Calculated properties

β-vanadium pentoxide(100) (space group P21/m); r2SCAN+rVV10; semilocal electron affinity: 7.25 eV; semilocal ionisation energy: 9.05 eV; vs expt.: V2O5 (Pmmn): electron affinity = 6.46 eV
sillimanite (Al2SiO5); r2SCAN meta-GGA; Debye mean of the sound speeds: 5.95 km/s; highest sound speed in any direction: 11.34 km/s; lowest sound speed in any direction: 4.70 km/s; acoustic impedance of a polycrystal: 31.1 MRayl; least lattice thermal conductivity at 300 K by Cahill's model: 1.59 W/(m K); vs expt.: mean speed of sound = 5.927 km/s (measured elastic constants)
BeCdTe2 (space group I-42d), neutral Be monovacancy (VBe), Be-rich; r2SCAN meta-GGA; formation energy: 2.49 eV
MgCu3Ba6Li7Ge4Si2S24 (space group P1); HSE06 hybrid DFT; calculated band gap: 3.20 eV
DyLiO2 (space group P21/c); r2SCAN meta-GGA; volume: 12.9 Å³ per atom; vs expt.: volume = 13.18 Å³/atom (diffraction)
Rb4AsBr3(201) (space group P21); r2SCAN+rVV10; surface energy: 0.19 J/m²
Mg2B (space group P-3m1); r2SCAN meta-GGA; density: 2.07 g/cm³; energy above competing phases: 22 meV/atom; states at Fermi level: 0.27 per eV per atom
TlRb2As2Cl9 (space group P-3m1); r2SCAN+rVV10; shear modulus: 11 GPa; Young's modulus: 28 GPa
InNi4Zr(110) (space group F-43m); r2SCAN meta-GGA; work function: 4.27 eV
Be12MgC5N2 (space group R-3m); r2SCAN+rVV10; formation energy: -0.53 eV per atom
CuGe2N3 (space group Cmc21); DD-RSH-CAM with spin-orbit coupling; calculated excess of the least direct gap over the band gap by DD-RSH-CAM: 0.16 eV
RbBaScMoO6 (space group F-43m); r2SCAN meta-GGA; calculated band gap: 2.04 eV